DFT results

compound  symmetry  case  method  remark  result  experiment
GeSiO4  Cmmm  same cell size and shape as SnSiO4  DFT-r2SCAN  -  lowest zone-center optical phonon frequency (negative if imaginary) 167.1 cm^-1  -
AlB5As6  Pm  -  DFT (LDA)  -  calculated minimum direct energy gap 0.564 eV  -
SnGeO4  P-421m  +1.5% shear strain between [001] and [110]  DFT-PBEsol  -  effective mass of electrons 0.19 m_0  -
alpha-Sn  -  -  vdW-DF2  -  density of states within about 0.2 eV of the Fermi energy 0.175 states/eV per atom; mean carrier speed at the Fermi energy 6.451 10⁵ m/s  -
InAlO3  Cm  -  vdW-DF2  -  calculated minimum direct energy gap 1.572 eV  -
ZrSn3Se8  P-3m1  -  PET-OMat-S (machine-learned potential)  doubtful: it includes the strain energy of another functional's geometry  formation enthalpy -0.58 eV atom⁻¹  -
IrCu3  Cmmm  -  DFT-PBEsol  -  density of states within about 0.2 eV of the Fermi energy 0.547 states/eV per atom; mean carrier speed at the Fermi energy 5.150 10⁵ m/s  -
Nb4ZrN5  Immm  -  r2SCAN+rVV10  -  density of states within about 0.2 eV of the Fermi energy 0.353 states/eV per atom  -
La2PdNiSi4  Amm2  -  DFT-PBEsol  -  formation enthalpy -0.76 eV atom⁻¹  -
W2SSe3  P-3m1  -  PBE+D3(BJ)  -  crystallographic density D_x 9.161 g/cc; average nearest-neighbour interatomic distance 2.494 angstrom; cell parameter a 3.248 angstrom; cell length c 25.27 angstrom  -
Si2GeSn  P3m1  (0001) biaxial strain, ε = -2%  DFT-PBE  -  lowest zone-center optical phonon frequency (negative if imaginary) 56.32 cm^-1  -
NbAs  I4_1md  same cell size and shape as NbP  DFT-PBEsol  -  incompressibility 268 GPa  NbAs (tetragonal, I41md): bulk modulus = 180 GPa (high-pressure XRD)
TiO2  P3_121  +1% [11-20] uniaxial strain  GFN1-xTB (tight binding)  -  effective mass of electrons 1.99 m_0  unstrained TiO2 (anatase, I41/amd): electron mass = 1 m_e (approximate)
BiSbSe3  -  2D sheet  DFT-PBEsol  doubtful  EA 5.07 eV  -
NbWS4  P-3m1  (0001) biaxial strain, ε = -2.25%  PBE+D3(BJ)  -  cell parameter a 3.152 angstrom; cell length c 24.15 angstrom; crystallographic density D_x 6.474 g/cc; average nearest-neighbour interatomic distance 2.420 angstrom; minimum distance from Nb to its nearest neighbors 2.434 angstrom; d_max from Nb to its first coordination shell 2.436 angstrom  -
Zn3SeTe2  P3m1  (0001) biaxial strain, ε = -2%  DFT-r2SCAN  -  reciprocal of the direction-averaged inverse hole effective mass 0.301 m_0; E(ε) − E(0) 8.053 meV atom⁻¹; mean in-plane stress (negative in compression) -2.458 GPa  -
CrFeCoAg  F-43m  same cell size and shape as CrFeCoZn  DFT-PBEsol  -  mean carrier speed at the Fermi energy 1.264 10⁵ m/s; maximum spin magnetic moment on a single atom 2.547 μB  -
ScPb2NbO6  P4/mmm  -  optB86b-vdW  doubtful  reciprocal of the direction-averaged inverse hole effective mass 0.467 m_0  -
RbZn2BO3H2  R32  -  DFT-PBE  -  formation enthalpy -1.32 eV atom⁻¹  -
Ni7Ag2Cu19  P4/mmm  -  DFT-PBE  -  cell parameter a 3.672 angstrom; cell length c 25.00 angstrom  -
Cd4SnS3Te2  I4mm  -  TPSS  doubtful: it includes the strain energy of another functional's geometry  formation enthalpy -0.36 eV atom⁻¹  -
Ta2CrC3  Immm  -  DFT-PBEsol  -  cell parameter a 3.097 angstrom; b-axis lattice constant 4.371 angstrom; cell length c 9.159 angstrom; crystallographic density D_x 12.05 g/cc; average nearest-neighbour interatomic distance 2.148 angstrom; minimum distance from Ta to its nearest neighbors 2.159 angstrom  -
chalcopyrite CuTlSe2  -  -  r2SCAN+D3(BJ)  -  calculated E_g 0.00 eV  -
BiInSe3  -  sheet  DFT-PBEsol  -  IP 5.62 eV  -